According to GGA-PBE, orthorhombic Pd$_{3}$Ag$_{3}$Sn$_{2}$ in Pmm2 has a volume of 18.0 Å³/atom. According to r2SCAN meta-GGA, orthorhombic TiW in Cmmm has a volume of 16.0 Å³/atom. At the DFT-LDA level, RhCu in Pm-3m (at 12 GPa) shows a volume of 11.7 Å³/atom. According to GFN1-xTB (tight binding), TaTi4C5 in R-3m (-1.5% uniaxial strain along [0001]) has a volume of 9.3 Å³/atom. According to GFN1-xTB (tight binding), monoclinic InAl$_{5}$P$_{6}$ in Cm has a volume of 22.3 Å³/atom. In experiments on unstrained SiO2 (P6222), the volume is 13.23 Å³/atom (diffraction). According to PET-OMAD-S (machine-learned potential), β-quartz silica (-1% biaxial strain parallel to (0001)) has a volume of 13.7 Å³/atom. At the PBE+D3(BJ) level, AlB2N3 in P-6m2 shows a volume of 10.7 Å³/atom. In the lab, unstrained NiO (Fm-3m) shows a volume of 9.08 Å³/atom (diffraction). According to MACE-MPA-0 (machine-learned potential), NiO in R-3m (-2.4% uniaxial strain along [0001]) has a volume of 9.5 Å³/atom. At the PBE+D3(BJ) level, rhombohedral NbSSe in R3m shows a volume of 19.7 Å³/atom. According to DFT-LDA, orthorhombic Cu$_{6}$B$_{2}$C$_{3}$O$_{3}$ in Pmm2 has a volume of 9.8 Å³/atom. In experiments on AlAs (F-43m), the volume is 22.67 Å³/atom (diffraction). At the DFT-LDA level, WZ aluminum arsenide shows a volume of 22.3 Å³/atom. At the CHGNet 0.3.0 (machine-learned potential) level, orthorhombic SnHfO$_{4}$ in Cmmm shows a volume of 12.7 Å³/atom. At the GGA-PBEsol level, tetragonal Ru$_{3}$Rh$_{2}$Al$_{5}$ in P4/mmm (+2% biaxial strain parallel to (100)) shows a volume of 13.5 Å³/atom. According to PET-OMat-S (machine-learned potential), Pd2HgSe3 in P-3m1 has a volume of 22.0 Å³/atom. At the PET-MAD-S 1.6 (machine-learned potential) level, tetragonal CuAlGeSe$_{4}$ in I-4 (+2% biaxial strain parallel to (100)) shows a volume of 23.9 Å³/atom. At the MACE-MPA-0 (machine-learned potential) level, cubic double perovskite Sr$_{2}$GaSbO$_{6}$ shows a volume of 12.7 Å³/atom.